Simulation summary

MS2 run on Li2AuGe [F-43m] (remark: doubtful: it includes the strain energy of another functional's geometry) finished: E_f = -0.50 eV per atom
MACE-MPA-0 (machine-learned potential) run on Ta2WN3 [P-62m] finished: E_f = -0.79 eV per atom
PBE run on L10 TiGa finished: E_f = -0.46 eV per atom
PBEsol run on Mg3ZnO4 [Pm-3m] finished: E_f = -2.44 eV per atom
r2SCAN run on NbIr [P4/mmm] finished: E_f = -0.59 eV per atom
r2SCAN run on BPS4 [I-4] (remark: doubtful: it includes the strain energy of another functional's geometry) finished: E_f = -0.36 eV per atom
LAK run on Mg6BiSb3 [Cm] (remark: doubtful: it includes the strain energy of another functional's geometry) finished: E_f = -0.25 eV per atom
PBEsol run on β-brass (CuZn) finished: E_f = -0.10 eV per atom; vs experiment: formation enthalpy = -24.1 kJ/mol (ordered)
LDA run on TaSiC2 [P-4m2] finished: E_f = 0.05 eV per atom
PBEsol run on YCdGe [P63/mmc] finished: E_f = -0.52 eV per atom
r2SCAN run on YB6 [Pm-3m] finished: E_f = -0.47 eV per atom
PET-OMAD-S (machine-learned potential) run on B2 YCu finished: E_f = -0.23 eV per atom; vs experiment: formation enthalpy = -39 kJ/mol